Calculated properties

Formula; Symmetry; Case; experiment; Method; Remark; Result
KMgAuSe2; P2/c; neutral V_Mg, calculated in a cell of 30 atoms; -; optPBE-vdW; -; "calculated largest eigenvalue gap in the neighborhood of the Fermi level 1.000 eV; calculated highest occupied to lowest unoccupied eigenvalue gap 1.000 eV"
NiAs-type baria; -; W_Ba, 1 in every 18 substituted; undoped BaO (Fm-3m): band gap = 4.2 eV (single crystal); HSE06; doubtful: the moment doesn't fit the electron count, so bands are partly filled on this k-mesh; "calculated largest eigenvalue gap in the neighborhood of the Fermi level 2.369 eV; calculated highest occupied to lowest unoccupied eigenvalue gap 0.000 eV; M_tot per cell 2.75 Bohr magnetons; largest local spin magnetic moment μ_spin 1.341 Bohr magnetons"
thortveitite-type scandium digermanate; -; Pb_Sc, 1 in every 6 substituted; -; PBEsol; -; "calculated largest eigenvalue gap in the neighborhood of the Fermi level 2.935 eV; calculated highest occupied to lowest unoccupied eigenvalue gap 0.048 eV"
BaCo3NiO8; R-3m; -; -; HISS; -; "calculated largest eigenvalue gap in the neighborhood of the Fermi level 1.161 eV; largest local spin magnetic moment μ_spin 0.219 Bohr magnetons"
Cd2HgS2Se; I-4m2; neutral Hg_Cd, calculated in a cell of 30 atoms; -; r²SCAN; -; "calculated largest eigenvalue gap in the neighborhood of the Fermi level 0.605 eV; calculated highest occupied to lowest unoccupied eigenvalue gap 0.605 eV"
TiGe3O8; P2/m; -; -; HISS; -; "calculated largest eigenvalue gap in the neighborhood of the Fermi level 3.986 eV; calculated highest occupied to lowest unoccupied eigenvalue gap 3.986 eV"
CsNaHgTe2; C2/m; -; -; HISS; -; "calculated largest eigenvalue gap in the neighborhood of the Fermi level 2.773 eV; calculated highest occupied to lowest unoccupied eigenvalue gap 2.773 eV"
HgZn2S3; Pmm2; -; -; HSE06; -; "calculated largest eigenvalue gap in the neighborhood of the Fermi level 1.915 eV; calculated highest occupied to lowest unoccupied eigenvalue gap 1.915 eV"
Cd5S2Se3; Cm; -; -; PBE0; -; "calculated largest eigenvalue gap in the neighborhood of the Fermi level 2.241 eV; calculated highest occupied to lowest unoccupied eigenvalue gap 2.241 eV"
In3Ga3S2Se4; P3m1; neutral V_S (site 1 of 2), calculated in a cell of 36 atoms; -; HISS; -; "calculated largest eigenvalue gap in the neighborhood of the Fermi level 1.334 eV; calculated highest occupied to lowest unoccupied eigenvalue gap 1.334 eV"
ZnMoO4; P2/c; Ir substituting for Zn, 1 in 4; undoped ZnMoO4 (wolframite, P2/c): band gap = 3.22 eV; HSE06; doubtful; calculated largest eigenvalue gap in the neighborhood of the Fermi level 1.645 eV
monoclinic Ba2BiTaO6; -; Rb_Ba, 1 in every 8 substituted; Ba2BiTaO6 (R-3): band gap = 3.2 eV (film, 40 nm, optical absorption); HSE06; -; "calculated largest eigenvalue gap in the neighborhood of the Fermi level 3.708 eV; calculated highest occupied to lowest unoccupied eigenvalue gap 0.000 eV"
Fr2ScInCl6; Fm-3m; neutral Fr_i, calculated in a cell of 30 atoms; -; r²SCAN; -; "calculated largest eigenvalue gap in the neighborhood of the Fermi level 2.210 eV; calculated highest occupied to lowest unoccupied eigenvalue gap 0.000 eV"
dinickel orthosilicate spinel; -; Pt_Ni, 1 in every 8 substituted; -; HSE06; -; "calculated largest eigenvalue gap in the neighborhood of the Fermi level 2.333 eV; calculated highest occupied to lowest unoccupied eigenvalue gap 2.333 eV; M_tot per cell 14 Bohr magnetons; largest local spin magnetic moment μ_spin 1.755 Bohr magnetons"
ScIn2AlN4; P3m1; Zn_Al, 1 in every 4 substituted; -; LDA; doubtful: the moment doesn't fit the electron count, so bands are partly filled on this k-mesh; "calculated largest eigenvalue gap in the neighborhood of the Fermi level 1.133 eV; calculated highest occupied to lowest unoccupied eigenvalue gap 0.000 eV"
HgZn7S6Se2; P3m1; neutral Zn vacancy (site 6 of 7), 48-atom cell; -; HSE06; doubtful: a missing or small moment may come from starting with too little spin, or none; "calculated largest eigenvalue gap in the neighborhood of the Fermi level 2.082 eV; M_tot per cell 0.000 Bohr magnetons; largest local spin magnetic moment μ_spin 0.000 Bohr magnetons"